Task: estimate the hybrid DFT (HSE06) result for the (100) surface of Hf2BN in Cmcm (8.3 Å film).
Answer: calculated band gap 0.0 eV

Q: What does DFT (r2SCAN) give for VFePt₂ (100) in Pmmn, #59 (film thickness 8.6 Å) (remark: doubtful)?
A: The calculated band gap is 0.0 eV.

Task: estimate the HSE06+D3 result for a freestanding sheet of BiNO₄ in Aem2, #39 (2-layer).
Answer: calculated band gap 4.4 eV

Q: What does hybrid DFT (HSE06) give for a (0001)-oriented slab of TaRh₃ (around 11 Å in thickness)?
A: The calculated band gap is 0.0 eV.

Q: What does SCAN+rVV10 give for Nb₃W (0001) in R3̄m, #166 (film thickness 4.6 Å)?
A: The calculated band gap is 0.0 eV.

Task: estimate the DFT (r2SCAN) result for Hf₈Sn (100) in I4/mmm, #139 (film thickness 4.7 Å).
Answer: calculated band gap 0.0 eV

Task: estimate the DFT-LDA result for a freestanding sheet of Ag₂RhBr₆ in P3̄1m, #162 (2-layer).
Answer: calculated band gap 0.0 eV

Task: estimate the DFT (PBEsol) result for TbPd₂Sn (110) in Fm3̄m, #225 (film thickness 4.7 Å).
Answer: calculated band gap 0.0 eV

Q: What does DFT-LDA give for a (100)-oriented slab of MgLa₂Ga₂ (approximately 8 Å thick, indexed in the unit cell of the ordered structure)?
A: The calculated band gap is 0.0 eV.

Q: What does HSEsol give for Ga₃NP₂ (010) in Imm2, #44 (film thickness 21.9 Å)?
A: The calculated band gap is 1.1 eV.

In the lab, bulk RuAl2 (Fddd) shows a band gap of 0.3 eV (polycrystal, 95% dense, Arrhenius fit of resistivity above 500 K).
Task: estimate the r2SCAN+rVV10 result for C54 RuAl₂ (010) (film thickness 6.0 Å).
Answer: calculated band gap 0.0 eV

Task: estimate the DFT (PBEsol) result for BaAu₃Bi₃ in P6₃/m, #176.
Answer: calculated band gap 0.0 eV

Task: estimate the PBEsol+DMFT result for the (001) surface of BaNiSb in P213 (3.4 Å film).
Answer: calculated band gap 0.0 eV

Q: What does HISS give for a freestanding sheet of ordered ZrSe₀.₅Te₁.₅ in P3̄m1, #164 (2-layer) (remark: doubtful)?
A: The calculated band gap is 0.2 eV.

Task: estimate the HSEsol result for SrCuGaSi₂ (100) in I4̄m2, #119 (film thickness 4.3 Å).
Answer: calculated band gap 0.0 eV

Task: estimate the HISS+SOC result for the (11-20) surface of RbLi2SbBr6 in R-3 (10.3 Å film).
Answer: calculated band gap 3.7 eV

Task: estimate the hybrid DFT (HSE06) result for B20 cobalt monosilicide in P2₁3, #198.
Answer: calculated band gap 0.0 eV

Q: What does HISS give for Cd₃Se₂Te (100) in Imm2, #44 (film thickness 13.2 Å)?
A: The calculated band gap is 2.3 eV.

Task: estimate the hybrid DFT (HSE06) result for Hf₄IrAs (101) in P4/mcc, #124 (film thickness 8.4 Å).
Answer: calculated band gap 0.0 eV

Q: What does DFT-LDA give for the (111) surface of EuTl3 in Pm-3m (8.2 Å film)?
A: The calculated band gap is 0.0 eV.

Task: estimate the hybrid DFT (HSE06) result for the (100) surface of CaNi3Sb2 in C2/m (21.3 Å film).
Answer: calculated band gap 0.0 eV

Q: What does hybrid DFT (HSE06) give for Zr₂Sb (100) in I4/mmm, #139 (film thickness 6.1 Å)?
A: The calculated band gap is 0.0 eV.

Task: estimate the HSEsol result for BePbSb₂ in I4̄2d, #122.
Answer: calculated band gap 0.0 eV

Q: What does DFT (r2SCAN) give for a (101̄1)-oriented slab of MgSnP (~8 Å thick, indexed on the ordered crystal's axes, outermost Sn replaced by Ge)?
A: The calculated band gap is 0.0 eV.

Task: estimate the hybrid DFT (HSE06) result for Nb₅Pd₄As₄ in I4/m, #87.
Answer: calculated band gap 0.0 eV

Q: What does v2-sregTM give for the (10-10) surface of Mg2Ga in P-62m (13.4 Å film)?
A: The calculated band gap is 0.0 eV.

Task: estimate the HSE06+D3 result for a freestanding sheet of ordered SnSe₁.₅Te₀.₅ in Pm, #6 (1 ML).
Answer: calculated band gap 0.6 eV

Task: estimate the hybrid DFT (HSE06) result for AlIn₃Ga₄P₆Sb₂ in Pm, #6.
Answer: calculated band gap 0.4 eV

Task: estimate the HISS result for V₂AgO₆ (100) in P1̄, #2 (film thickness 10.4 Å).
Answer: calculated band gap 2.4 eV

Task: estimate the hybrid DFT (HSE06) result for VTa₂NbC₄ (112̄0) in R3̄m, #166 (film thickness 7.7 Å).
Answer: calculated band gap 0.0 eV

Task: estimate the DFT (r2SCAN) result for Sc5Pt4Zn in P4/mmm.
Answer: calculated band gap 0.0 eV

Q: What does hybrid DFT (HSE06) give for LuCuO₃ (100) in Pnma, #62 (film thickness 12.2 Å)?
A: The calculated band gap is 1.7 eV.